Calculated properties

Within GLLB-SC, CuAlTe2 in I-42d is found to have a theoretical band gap Eg of 2.47 eV. As measured, it has a band gap of 2.06 eV.
Within DFT-LDA, cadmium gallium arsenide (CdGa2As2) in Cmmm, No. 65 (at 4 GPa) (remark: doubtful) is found to have an electronic density of states near the Fermi level (within about 0.2 eV) of 0.381 states/eV per atom.
Within GGA-PBE, scandium aluminum oxide (ScAlO3) in R3c, No. 161 is found to have a lowest zone-centre optic mode frequency (negative when imaginary) of 230.4 cm⁻¹.
Within r2SCAN meta-GGA, In2Ga2PAs3 in R3m, No. 160 (remark: doubtful: the gap is so narrow that the bands may be crossed or inverted) is found to have a theoretical smallest direct gap of 0.108 eV.
Within RPBE, CdHgZn2Se4 in P3m1 is found to have a mean atomic volume of 28.5 Å³ per atom.
Within GGA-PBEsol, cubic BaZrO3 in Pm-3m (at 5 GPa) is found to have a compression modulus of 185 GPa.
Within DFT-LDA, lithium hydride (LiH) in Fm-3m, No. 225 (-3% uniaxial strain along [110]) is found to have a lowest zone-centre optic mode frequency (negative when imaginary) of 623.8 cm⁻¹.
cobalt aluminum silicide (Co4Al3Si) in R3, No. 146 (+0.8% biaxial strain in the (0001) plane) was studied in DFT-LDA, where its theoretical band gap Eg equals 0.00 eV.
Within r2SCAN meta-GGA, Al4Sb3As in P-43m, No. 215 is found to have a formation energy of -0.32 eV atom⁻¹.
Ge2SiN4 in P21/m, No. 11 (+3% biaxial strain in the (001) plane, other dimensions held) was studied in DFT-LDA, where its harmonic mean of the directional hole effective masses equals 1.253 m_e and its mean in-plane stress (negative in compression) equals 13.50 GPa.
Within GGA-PBE, SbGa4As5 in Cm, No. 8 is found to have an electronic density of states near the Fermi level (within about 0.2 eV) of 0.108 states/eV per atom.
A free-standing 2D crystal of molybdenum rhenium sulfide (MoReS4) was studied in rSCAN, where its work function φ equals 4.68 eV.